Q: What does r²SCAN give for neutral germanium on the platinum site (next to 2 Ge, 6 Pt and 2 Si) in ordered Pt₂Ge₀.₂₅Si₀.₇₅ (C2/m) (24 atoms per supercell)?
A: The electronic density of states near the Fermi level (within about 0.4 eV) is 0.341 states/eV per atom.

Experimentally, Sb2Se3 (orthorhombic, Pbnm setting, Pnma) has an ionisation energy of 5.13 eV ((100) face, XPS valence band edge and secondary electron cut-off).
Task: estimate the LDA result for a two-dimensional (2D) nanosheet of antimony triselenide (Pnma) (1 monolayer).
Answer: ionization energy 5.42 eV